Crystal, Space group, measured, Theory, Average volume per atom [Å³ per atom]
KNaSO4, I-4, KNaSO4 (P3m1): volume = 13.96 Å³/atom (diffraction), DFT-HSE06, 16.6
NiAs-type PtSb, No. 194, volume = 20.20 Å³/atom (diffraction), DFT-r2SCAN, 20.9
La2Ni3, Cmce, volume = 19.68 Å³/atom (diffraction), DFT-r2SCAN, 18.9
Rb2NaCoCl6, Immm, -, r2SCAN+U, 26.3
PbI2, Cmce, PbI2 (R-3m): volume = 41.84 Å³/atom (diffraction), DFT-PBE, 50.6
Br3InMg, No. 62, volume = 28.69 Å³/atom (diffraction), r2SCAN+rVV10, 28.2
ClF3Th, No. 166, -, DFT-HSE06, 17.9
RbBaAlF6, P63mc, -, r2SCAN+rVV10, 14.4
Na2Hf2Bi2O, I4/mmm, -, DFT-r2SCAN, 23.4
double perovskite cesium sodium indium chloride, -, -, DFT-r2SCAN, 29.6
LaNNb8, No. 129, -, DFT-r2SCAN, 19.0
S3Sr2Th, No. 194, -, r2SCAN+rVV10, 25.6